NaRuO₃ (sodium ruthenium oxide) [No. 167] by DFT-r2SCAN => calculated smallest direct gap 0.75 eV
PdAu₂O₄ (palladium gold oxide) [No. 88] by r²SCAN+rVV10 => shear modulus 25 GPa, Young modulus 64 GPa
Sc₃TcC₄ (scandium technetium carbide) [No. 71] by DFT-r2SCAN => shear modulus 129.3 GPa, Young modulus 317 GPa
BaCd2P2 [P-3m1] by an optimally tuned hybrid (PBE-based) => tuned short-range Hartree–Fock exchange fraction 18.7 %, mean-square spread of the Wannier orbital chosen for optimal tuning 4.05 Å²
LaClF₂ [No. 63] by DFT-r2SCAN => calculated density 4.70 g cm⁻³
MnCoRhSb (manganese cobalt rhodium antimonide) [No. 216] by DFT-r2SCAN => maximum on-site magnetic moment 3.88 Bohr magnetons, saturation magnetization 1.19 T, Fermi-level spin polarization magnitude 100 %, energy by which FM order is favored over the best competing order 190 meV per magnetic atom [expt.: MnCoRhSb (alloy, F-43m): saturation moment per atom 1.375 μB (5 K, SQUID magnetometry)]
YPaSe4 [P2/m] by DFT-HSE06 => calculated smallest direct gap 2.29 eV
Na₂Ni₃MnO₈ (sodium nickel manganese oxide) [No. 12] by DFT-r2SCAN => net magnetic moment μ 0.4 μ_B/atom
Li₂ZnGeS₄ [No. 82] by DFT-r2SCAN => average volume per atom 20 Å3/atom [expt.: Li2ZnGeS4 (Pc): volume 19.84 Å³/atom (296 K, diffraction)]
Li₃Ni₃OF₇ [No. 160] by r²SCAN+U => net magnetic moment μ 0.0 μ_B/atom
CuFeO(AsO₄) [No. 15] by DFT-r2SCAN => calculated density 4.82 g cm⁻³, ΔE vs. competing phases 45 meV per atom, cohesive energy per atom 4.46 eV atom⁻¹
La₁₀Pb₃I₄ (lanthanum lead iodide) [No. 157] by DFT-r2SCAN => net magnetic moment μ 0.0 μ_B/atom
Tl2MnI4 [Cmmm] by r²SCAN+U+rVV10 => calculated smallest direct gap 2.62 eV
orthorhombic CaMoO₃ by r²SCAN+U => saturation magnetization 0.00 T
ScSnS₂Cl [No. 62], NM calculation by DFT-PBE => calculated density 3.13 g cm⁻³, cohesive energy per atom 4.36 eV atom⁻¹
LiNiCo₃O₈ (lithium nickel cobalt oxide) [No. 166] by DFT-r2SCAN => calculated density 4.71 g cm⁻³, ΔE vs. competing phases 75 meV per atom, cohesive energy per atom 4.55 eV atom⁻¹, DOS at EF 0.29 per eV per atom